DFT results

## KIrS2 (potassium iridium sulfide) (R3m, rhombohedral)
HSE06 results
theoretical direct band gap: 2.440 eV

## InB3N4 (P-4m2)
DD-RSH-CAM results
theoretical direct band gap: 3.312 eV

## ZrNbAl intermetallic (I4/mmm, tetragonal)
HSE12s results
theoretical band gap: 0.00 eV

## ZrTiGe (zirconium titanium germanide) (P4/nmm, tetragonal)
r²SCAN+SOC results
atomic volume: 18.1 Å³/atom

## NbRb2SeCl5 (I4mm, tetragonal)
PBEsol results
bulk modulus: 13 GPa

## AgScSe2 (R-3m)
MACE-MPA-0 (machine-learned potential) results
formation enthalpy: -1.05 eV per atom

## SnBaTeO6 (P-6c2, hexagonal)
PBEsol results
formation enthalpy: -1.85 eV per atom

## chalcopyrite ZnGeAs2 (I-42d), at 2 GPa
PBEsol results
atomic volume: 21.8 Å³/atom
measured: ZnGeAs2 (I-42d) at ambient pressure: volume = 22.40 Å³/atom (diffraction)

## Ti2VSiC4 (P3m1, trigonal), -0.5% uniaxial strain parallel to [11-20]
r2SCAN results
atomic volume: 11.9 Å³/atom

## Na2Mg2PAs (P4mm)
DD-PBE0 results
theoretical direct band gap: 2.093 eV

## Cs2CaS2 (cesium calcium sulfide) (Ibam, orthorhombic)
PET-OMAD-S (machine-learned potential) results
isotropic shear modulus μ (Hill approximation): 5.70 GPa
VRH-averaged elastic modulus E: 15.57 GPa
Voigt-Reuss-Hill Poisson ratio ν_VRH: 0.367
polycrystalline longitudinal sound velocity: 2.838 km s⁻¹
transverse acoustic velocity vT in polycrystalline form: 1.300 km s⁻¹
elastic-constant Debye temperature TD: 131.5 K

## TeSePtS6 (Cm, monoclinic)
HSE06+D3(BJ) results
theoretical band gap: 0.82 eV

## PbGaAlS4 (lead gallium aluminum sulfide) (P4/nbm, tetragonal)
r2SCAN results
remark: without LO-TO splitting
top zone-centre optical mode: 480 1/cm

## CN (Pnnm, orthorhombic), -0.5% uniaxial strain parallel to [010]
MACE-MPA-0+D3(BJ) (machine-learned potential) results
wavenumber of the lowest-lying optical phonon at the Brillouin zone centre (negative if imaginary): 283.8 1/cm

## VPdSi2 (P4/mmm)
rSCAN results
D(E) averaged from about 0.2 eV below to about 0.2 eV above EF: 0.595 states/eV per atom
mean Fermi speed: 4.512 10⁵ m/s

## InGa3PSb3 (P3m1), -2% uniaxial strain along [1-100]
r2SCAN results
remark: without LO-TO splitting
top zone-centre optical mode: 320 1/cm

## RuIrGa2 intermetallic (P4/mmm, tetragonal)
vdW-DF2 results
D(E) averaged from about 0.2 eV below to about 0.2 eV above EF: 0.362 states/eV per atom

## Y2Pd2Ge (Immm)
HSE06 results
remark: doubtful: it includes the strain energy of another functional's geometry
formation enthalpy: -1.04 eV per atom

## antimony trioxide (P21/c, monoclinic)
LDA results
atomic volume: 15.2 Å³/atom
measured: Sb2O3 (Fd-3m): volume = 17.10 Å³/atom (diffraction)

## ordered Zr0.5Ti0.5C (P4/mmm, tetragonal)
PBEsol results
resistivity ρ at 300 K: 20.7 micro-ohm cm

## calcium stannate (R-3, rhombohedral), -3% uniaxial strain parallel to [11-20]
CAM-B3LYP results
atomic volume: 13.2 Å³/atom
measured: unstrained CaSnO3 (R-3): volume = 13.29 Å³/atom (diffraction)

## Ge2MgS2Te (P3m1)
PBEsol results
theoretical direct band gap: 0.332 eV

## Zn5MgS5Se (Cm, monoclinic)
PET-OMAD-S (machine-learned potential) results
formation enthalpy: -0.89 eV per atom

## MgSiO3 (C2/m)
optB88-vdW results
formation enthalpy: -3.01 eV per atom
measured: MgSiO3 (phase not stated): formation enthalpy = -370.2 kcal/mol (298 K)

## cesium dichlorobromide (P63/mmc, hexagonal)
mTASK results
remark: doubtful
orientationally averaged effective hole mass (harmonic average): 2.717 m₀

## Sc2AgGa3 intermetallic (P3m1, trigonal), at the lattice parameters of Sc2CuGa3
PBEsol results
remark: without LO-TO splitting
top zone-centre optical mode: 269 1/cm

## CsNO3 (R32)
PBEsol results
formation enthalpy: -1.12 eV per atom
measured: CsNO3 (P31): formation enthalpy = -506 kJ/mol, or -1.05 eV/atom (298 K)

## BaRh2B2 (barium rhodium boride) (I4/mmm, tetragonal)
PBEsol results
formation enthalpy: -0.50 eV per atom

## rhombohedral lanthanum aluminate, (0001) biaxial strain, ε = -4.5%
vdW-DF-cx results
strain energy: 67.44 meV per atom
mean in-plane normal stress in the tension-positive convention: -23.96 GPa

## In4GaP4As (I-4m2), at 1 GPa
HSE06 results
remark: without LO-TO splitting
top zone-centre optical mode: 352 1/cm

## ScAsTe (P4/nmm, tetragonal)
HSE06 results
theoretical band gap: 0.00 eV

## Au2Cu intermetallic (P-1, triclinic)
PBEsol results
D(E) averaged from about 0.4 eV below to about 0.4 eV above EF: 0.285 states/eV per atom